First-principles data

[PBE] Ni3Ag3GaBi (Pmm2), P = 10 GPa: volume = 15 Å³/atom
[GFN1-xTB (tight binding)] Al4P2AsSb (Pmm2): shear modulus (Hill average) = 28.93 GPa, Young's modulus (Hill average) = 76.26 GPa
[TPSS] MnBi2Te4 (R-3m): theoretical band gap = 0.6 eV [measured: band gap 0.17 eV (single crystal, 30 K, infrared interband onset)]
[PET-OMAD-S (machine-learned potential)] fluorite-type lanthanum dihydride, uniaxial [001] strain of +1.5%, laterally clamped: energy relative to the unstrained cell = 0.095 meV/atom, uniaxial stress, positive in tension = 0.102 GPa